Task: estimate the PET-MAD-S 1.6 (machine-learned potential) result for Al3Ag (P21/m).
Answer: average volume per atom 16.2 Å^3/atom

Q: What does r2SCAN give for Ca2C3 (Pnnm)?
A: The electron effective mass m* is 0.71 m0.

Task: estimate the PBEsol result for Co2SbAsS2 (P21) (remark: without LO-TO splitting).
Answer: highest-frequency Γ mode without LO–TO splitting 387 1/cm

Q: What does PBEsol give for LaAgPdAu (Pmmm) (remark: without LO-TO splitting)?
A: The highest-frequency Γ mode without LO–TO splitting is 144 1/cm.

Task: estimate the SCAN+rVV10 result for AgCoMg2 (P4/mmm) (remark: doubtful: a missing or small moment may come from starting with too little spin, or none).
Answer: average volume per atom 15.1 Å^3/atom

Task: estimate the r2SCAN result for AlInSrTe4 (P4/nbm) (on the lattice of BaInAlTe4).
Answer: mean NN distance 2.814 Å and avg. NN distance at the Sr site (8 neighbors) 3.615 Å

Q: What does r2SCAN give for ZnK4Sb2 (R-3m) (+2% biaxial strain in the (10-10) plane, other dimensions held)?
A: The mean NN distance is 3.145 Å, the shortest Zn–neighbor distance in the first coordination shell is 2.488 Å and the maximum first-shell bond length around zinc is 2.488 Å.

Task: estimate the r2SCAN result for HgCd3S2Te2 (P3m1).
Answer: enthalpy of formation -0.53 eV/atom

Task: estimate the r2SCAN+rVV10 result for CrInO2 (R-3m).
Answer: D(E) averaged from about 0.4 eV below to about 0.4 eV above EF 0.071 states/eV per atom, spin polarisation near the Fermi level 8.83 % and max. atomic spin moment ms 2.593 Bohr magnetons

Task: estimate the r2SCAN result for CoYLa (Immm) (at 4 GPa).
Answer: maximum first-shell bond length around cobalt 2.796 Å and volume change -7.897 %

Task: estimate the PBEsol result for CuMg4Si (I422).
Answer: D(E) averaged from about 0.2 eV below to about 0.2 eV above EF 0.359 states/eV per atom, direction-averaged Drude plasma frequency 5.579 eV, ab-plane unscreened plasma frequency 5.291 eV, c-axis Drude plasma frequency 6.114 eV, directionally averaged resistivity–mean free path product 13.19 10⁻¹⁶ Ω m² and resistivity–mean free path product in the basal plane 14.18 10⁻¹⁶ Ω m²

In experiments on RuSi (P213), the band gap is 0.31 eV (activated resistivity).
Q: What does HISS give for RuSi (Immm)?
A: The computed band gap is 0.00 eV.

Q: What does r2SCAN give for TaAg7O6 (R3)?
A: The enthalpy of formation is -0.80 eV/atom.

Q: What does r2SCAN+D3(BJ) give for ScSbS2F2 (Pmn21)?
A: The average volume per atom is 20.4 Å^3/atom.

Q: What does PBEsol give for Ni2SrBaSi2 (P4mm)?
A: The average volume per atom is 24.1 Å^3/atom.

Q: What does HSE06 give for Al2Ga3P2Sb3 (R3m)?
A: The computed band gap is 0.78 eV.

Task: estimate the r2SCAN result for AgPdRhZr (Pmmm) (remark: without LO-TO splitting).
Answer: highest-frequency Γ mode without LO–TO splitting 209 1/cm

Q: What does r2SCAN give for In2Te (R-3m) (at 6 GPa)?
A: The lowest optical phonon frequency at Γ (imaginary shown as negative) is 58.01 1/cm.

Task: estimate the HISS result for SnIr2GeSe8 (P-1).
Answer: computed band gap 0.00 eV

Q: What does r2SCAN give for CdGeN2 (R-3m)?
A: The D(E) averaged from about 0.2 eV below to about 0.2 eV above EF is 0.139 states/eV per atom.

In the lab, unstrained AlAsO4 (P3121) shows a volume of 13.68 Å³/atom (diffraction).
Task: estimate the MS-PBEl result for AlAsO4 (I-4) (+3% biaxial strain in the (001) plane).
Answer: average volume per atom 17.7 Å^3/atom

Q: What does optPBE-vdW give for HfZr3N4 (Pmmm)?
A: The average volume per atom is 12.1 Å^3/atom.

Task: estimate the r2SCAN result for ZnCdMgSeS2 (C2).
Answer: direction-averaged hole mass mh (harmonic mean) 0.500 m0, maximum zone-centre vibrational frequency of the computational cell 358.4 1/cm and mixing enthalpy with respect to Imm2 MgCdZnS3 and Imm2 MgCdZnSe3 1.274 meV per atom

Q: What does PBEsol give for InSc4B2S (P-6m2)?
A: The elastic tensor component C33 is 188.1 GPa, the elastic tensor component C44 is 54.42 GPa, the polycrystalline Poisson's ratio ν (Hill average) is 0.312, the speed of sound (longitudinal, polycrystalline) is 5.742 km s⁻¹, the speed of sound (shear waves, polycrystal) is 3.000 km s⁻¹ and the Debye temperature from elastic constants is 384.3 K.